HfO8Si2Zr [Cm] by DFT-PBEsol (remark: without LO-TO splitting) => highest phonon wavenumber at q = 0 (without LO–TO splitting) 935 1/cm [lab value: HfO8Si2Zr (alloy, I41/amd): highest zone-centre phonon = 1014 cm⁻¹ (Raman spectroscopy)]
delta′-NbN [P63/mmc] by DFT-PBE => formation enthalpy -1.21 eV per atom [lab value: NbN (phase not stated): formation enthalpy = -59 kcal/mol (298 K)]
BiFeLaO6Sc [R3], +1.6% equibiaxial strain in (0001) by DFT-PBEsol => (0001) out-of-plane strain -1.699 %
Cs2Zn3ZrF12 [R-3m] by MS2 (remark: doubtful: it includes the strain energy of another functional's geometry) => formation enthalpy -2.75 eV per atom
ordered GaP0.4As0.6 [R3m], biaxially strained by -4.5% in the (0001) plane, cell otherwise fixed by GFN1-xTB (tight binding) => strain energy per atom 50.52 meV per atom, mean biaxial stress (tension positive) -8.667 GPa
BFePt [Cm] by DFT-PBE => average nearest-neighbor distance at the 15-coordinate Pt site 2.710 angstrom
chalcopyrite MgP2Si, under uniaxial strain of +1.6% in the [001] direction by HSE06@PBE => theoretical energy band gap 2.04 eV [lab value: unstrained MgP2Si (chalcopyrite, I-42d): band gap = 2.34 eV (UV-vis-NIR transmittance)]
C5Ta3W2 [C2/m] by DFT-PBEsol => V/N 10.7 Å3/atom